Simulation summary

According to GGA-PBEsol, In3AlSb4 in R3m (+4.5% biaxial strain in the (0001) plane, other dimensions held) has a calculated band-gap energy of 0.0 eV. Experiment gives MgF2 (P42/mnm) a volume of 10.73 Å³/atom (diffraction). At the GGA-PBE level, rutile MgF2 in P42/mnm shows an atomic volume of 11 Å³/atom. At the BLYP level, CuPt-ordered In0.5Ga0.5Sb (P = 6 GPa) shows an atomic volume of 31 Å³/atom. At the PET-OMAD-S (machine-learned potential) level, Ga5CoY in #123 (+4.5% equibiaxial strain in (001)) shows an atomic volume of 18 Å³/atom. At the GGA-PBEsol level, InGaAlAs3 in Pmm2 (+0.75% uniaxial strain along [001]) shows a calculated band-gap energy of 0.4 eV. According to GGA-PBE, Ga3Al2Sb2As3 in R3m has an atomic volume of 26 Å³/atom. At the r²SCAN level, TaCrO4 in #31 shows a net spin moment of 0.5 μB/atom. According to HSEsol, rhombohedral RbGeI3 (+3% (10-10) biaxial strain, out-of-plane dimension fixed) has a calculated band-gap energy of 0.9 eV.